Calculated properties

FeTi2O5 [P-1] was studied in MS0, where its theoretical widest gap in the density of states around EF equals 1.008 eV and its theoretical E_gap (HOMO-LUMO) equals 1.008 eV. Within HSE03, monoclinic SnHgAg₂S₃Se [Cm] is found to have a theoretical widest gap in the density of states around EF of 0.641 eV and a theoretical E_gap (HOMO-LUMO) of 0.641 eV. Manganese incorporated on the zirconium sublattice (Mn_Zr) in monoclinic ZrGeO₄ (zirconium germanate) [C2/c] (1 in every 4 substituted) was studied in HSE06, where its theoretical widest gap in the density of states around EF equals 2.172 eV, its theoretical E_gap (HOMO-LUMO) equals 2.172 eV, its cell spin magnetic moment equals 3 μB and its largest atomic spin magnetic moment equals 3.174 μB. Within r2SCAN+rVV10, Sc substituting for Lu in LuO2 [C2/m] (1 in 8) is found to have a theoretical widest gap in the density of states around EF of 4.241 eV and a theoretical E_gap (HOMO-LUMO) of 4.241 eV. Experimentally, undoped SrTiO3 (perovskite, I4/mcm) has a band gap of 3.26 eV (single crystal, 3 K, optical absorption). Within PBEsol, nitrogen incorporated on the oxygen sublattice (N_O) (6-fold site) in tetragonal STO [I4/mcm] (16.7% N substitution) is found to have a theoretical widest gap in the density of states around EF of 0.768 eV and a theoretical E_gap (HOMO-LUMO) of 0.000 eV. In the lab, GaS (3-layer polytype, R-3m) shows a band gap of 2.55 eV (film, room-temperature photoluminescence). Within HSE06, iron incorporated on the sulfur sublattice (Fe_S) in rhombohedral GaS (gallium(II) sulfide) [R3̄m] (1 in every 26 substituted) is found to have a theoretical widest gap in the density of states around EF of 1.796 eV, a theoretical E_gap (HOMO-LUMO) of 1.796 eV, a cell spin magnetic moment of 2 μB and a largest atomic spin magnetic moment of 2.961 μB. A neutral oxygen-site vacancy (V_O) (site 2 of 2) in trigonal InCu₂LaO₄ [P3̄m1] (supercell of 32 atoms) was studied in HSEsol, where its theoretical widest gap in the density of states around EF equals 1.647 eV and its theoretical E_gap (HOMO-LUMO) equals 1.647 eV. Chlorine incorporated on the selenium sublattice (Cl_Se) (site 3 of 7) in trigonal Ga₆In₂Se₇S [P3m1] (1 in every 21 substituted) was studied in HSE06+D3(BJ), where its theoretical widest gap in the density of states around EF equals 1.269 eV, its theoretical E_gap (HOMO-LUMO) equals 0.000 eV and its largest atomic spin magnetic moment equals 0.072 μB. Measurements on undoped Hg3Tl2Se4 (C2/c) find an optical gap of 1.57 eV (at an unstated temperature). Within BEEF-vdW, neutral antisite mercury on the thallium sublattice (Hg_Tl) in monoclinic Hg₃Tl₂Se₄ [C2/c] (supercell of 36 atoms) is found to have a theoretical widest gap in the density of states around EF of 0.739 eV and a theoretical E_gap (HOMO-LUMO) of 0.000 eV. As measured, PbS (Fm-3m) has a band gap of 0.42 eV (NaCl type, 300 K, direct). Within r2SCAN, galena (PbS) [Fm-3m] is found to have a theoretical widest gap in the density of states around EF of 0.703 eV and a theoretical E_gap (HOMO-LUMO) of 0.703 eV. Hafnium incorporated on the yttrium sublattice (Hf_Y) in rhombohedral AlLuY₂O₆ [R3̄] (1 in every 8 substituted) was studied in HSE06, where its theoretical widest gap in the density of states around EF equals 3.870 eV, its theoretical E_gap (HOMO-LUMO) equals 1.823 eV, its cell spin magnetic moment equals 1 μB and its largest atomic spin magnetic moment equals 0.144 μB. Within LC-ωPBE, a neutral Se vacancy (site 1 of 7) in Pb6Sn2Se7Te [Pm] (32-atom cell) is found to have a theoretical widest gap in the density of states around EF of 4.724 eV and a theoretical E_gap (HOMO-LUMO) of 4.724 eV.